DFT results

compound & symmetry & case & theory & remark & result & experiment \\
\hline
IrIn$_{6}$ & No. 123 & biaxial ε$_{∥}$ = -3%, (001) plane & mBEEF & - & density of states within about 0.2 eV of the Fermi energy 0.456 states/eV per atom & - \\
HfNbTa$_{2}$Ge$_{2}$ & No. 63 & under 10 GPa & PET-MAD-S 1.6 (machine-learned potential) & - & min. optical phonon freq. at Γ (imag. as negative) -63.35 cm-1 & - \\
nickel tungstate (NiWO$_{4}$) & No. 13 & biaxial ε$_{∥}$ = -2%, (001) plane & PBEsol0 & not the ground state & total magnetic moment per atom 0.33 Bohr magnetons per atom & - \\
Pb$_{3}$Si$_{3}$Ge$_{2}$ & No. 25 & - & DFT (r2SCAN) & - & D$_{calc}$ 6.359 g/cm^3; mean nearest-neighbour (NN) spacing 2.534 Å; b 8.635 Å; c-axis lattice parameter 6.233 Å; mean nearest-neighbour (NN) distance of germanium for a coordination number of 4 2.530 Å; mean nearest-neighbour (NN) distance of silicon for a coordination number of 4 2.558 Å & - \\
magnesium aluminate (MgAl$_{2}$O$_{4}$) & No. 63 & uniaxial strain ε = -0.5% along [001] & GW (G₀W₀@r2SCAN) & - & calculated smallest direct gap 8.353 eV & - \\
MgAl$_{2}$GeN$_{4}$ & No. 6 & - & DFT (LDA) & doubtful: it includes the strain energy of another functional's geometry & heat of formation -1.21 eV atom⁻¹ & - \\
Ru$_{2}$PtAl$_{3}$ & No. 65 & - & HSE03 & - & mean atomic volume 13.4 Å3/atom & - \\
BaZr$_{2}$As$_{2}$ & No. 139 & - & DFT (r2SCAN) & - & D$_{calc}$ 5.823 g/cm^3; mean nearest-neighbour (NN) spacing 2.915 Å; lattice parameter a 4.380 Å; c-axis lattice parameter 13.96 Å; mean distance d$_{avg}$ of the 4 nearest atoms from the Zr site 2.744 Å & - \\
Ag$_{2}$CdGeSe$_{2}$Te$_{2}$ & No. 5 & uniaxial strain ε = -1% along [010] & DFT (r2SCAN) & - & mean atomic volume 29.1 Å3/atom & - \\
K2PbTiTe4 & P2/m & - & DFT-PBEsol & - & modulus of rigidity (Hill average) 17.26 GPa; Young's modulus E in the Hill approximation 43.32 GPa; Poisson's ratio (Voigt–Reuss–Hill average) 0.255; isotropic aggregate V$_{P}$ 3.142 km s⁻¹; isotropic aggregate V$_{S}$ 1.802 km s⁻¹; θ$_{D}$^el 185.9 K & - \\
CuIn$_{3}$P$_{2}$Se$_{2}$ & No. 115 & - & DFT (LDA) & without LO-TO splitting & top zone-centre optical mode 331 cm-1 & - \\
Mg$_{2}$HgO$_{3}$ & No. 47 & - & DFT-PBEsol & - & density of states within about 0.4 eV of the Fermi energy 0.091 states/eV per atom & - \\
Na$_{2}$NiO$_{2}$ & No. 164 & - & PBEsol+U & - & largest local spin magnetic moment μ$_{spin}$ 1.732 μ_B & - \\
magnesium telluride (MgTe) & No. 166 & uniaxial strain ε = +1% along [11-20] & PET-OMat-S+D3(BJ) (machine-learned potential) & - & mean atomic volume 31.8 Å3/atom & unstrained MgTe (P63mc): volume = 33.00 Å³/atom (diffraction) \\
CsNaCdTe$_{2}$ & No. 119 & - & PET-OMAD-S (machine-learned potential) & - & elastic tensor component C$_{44}$ 8.14 GPa; Poisson's ratio (Voigt–Reuss–Hill average) 0.262; isotropic aggregate V$_{P}$ 2.480 km s⁻¹; isotropic aggregate V$_{S}$ 1.408 km s⁻¹; θ$_{D}$^el 142.6 K & - \\
BaCa$_{2}$LaIr & No. 123 & - & r2SCAN+rVV10 & - & heat of formation -0.28 eV atom⁻¹ & - \\
Hf3TiN4 & I4/mmm & - & DFT-PBEsol & - & density of states within about 0.2 eV of the Fermi energy 0.347 states/eV per atom & - \\
ordered Ga$_{0.4}$Al$_{0.6}$Sb & No. 5 & - & DFT (r2SCAN) & - & mean distance d$_{avg}$ of the 4 nearest atoms from the Sb site 2.669 Å & - \\
HfSnSe$_{2}$Te$_{2}$ & No. 164 & - & r2SCAN+rVV10 & doubtful: it includes the strain energy of another functional's geometry & heat of formation -0.71 eV atom⁻¹ & - \\
LuS2 & C2/m & - & DFT-PBEsol & - & calculated smallest direct gap 1.964 eV & - \\
PdNiCuAl & I-4m2 & - & hybrid DFT (HSE06) & - & mean atomic volume 12.6 Å3/atom & - \\
MgSc$_{2}$O$_{4}$ & No. 227 & - & DFT-PBEsol & - & highest zone-center phonon frequency of the computed cell 619.3 cm-1 & - \\
AlSiCN & P3m1 & - & DD-r2SCANH & - & calculated band gap E$_{g}$ 4.95 eV & - \\
AlRu & P4/mmm & - & DFT (r2SCAN) & - & phonon-limited basal-plane resistivity at 300 K 6.816 μΩ cm; c-axis ρ$_{e}$-ph at 300 K 6.815 μΩ cm; λ$_{ep}$ 0.383; 300 K electron mean free path 8.838 nm & AlRu (Pm-3m): resistivity = 14.3 μΩ cm (polycrystal, 300 K, van der Pauw) \\
Cu$_{4}$TiSe$_{4}$ & No. 121 & - & DFT (r2SCAN) & doubtful & direction-averaged lattice contribution to the thermal conductivity at 300 K 3.276 W/(m·K); lattice thermal conductivity in the c direction at 300 K 2.943 W/(m·K); average lattice thermal conductivity of the isotopically pure crystal at 300 K 3.288 W/(m·K) & - \\
NbWTiC3 & Cm & - & hybrid DFT (HSE06) & - & calculated band gap E$_{g}$ 0.00 eV & - \\
Ni$_{5}$Ge & No. 65 & - & SevenNet-l3i5 (machine-learned potential) & - & bulk elastic modulus 195 GPa & - \\
MgHg$_{3}$SeTe$_{3}$ & No. 160 & - & DFT-PBEsol & - & heat of formation -0.37 eV atom⁻¹ & - \\
MoSeTe & No. 6 & - & r2SCAN+D3(BJ) & without LO-TO splitting & top zone-centre optical mode 324 cm-1 & - \\
Nb$_{3}$CrC$_{4}$ & No. 221 & biaxial ε$_{∥}$ = +1%, (001) plane & hybrid DFT (HSE06) & - & min. optical phonon freq. at Γ (imag. as negative) 197.0 cm-1 & - \\
ZrRhNiZn & F-43m & - & DFT (LDA) & - & density of states within about 0.2 eV of the Fermi energy 0.700 states/eV per atom; Fermi-surface average of v$_{F}$ 3.983 10⁵ m/s & - \\
KTl$_{2}$AlF$_{6}$ & No. 225 & - & BLYP & - & heat of formation -2.95 eV atom⁻¹ & - \\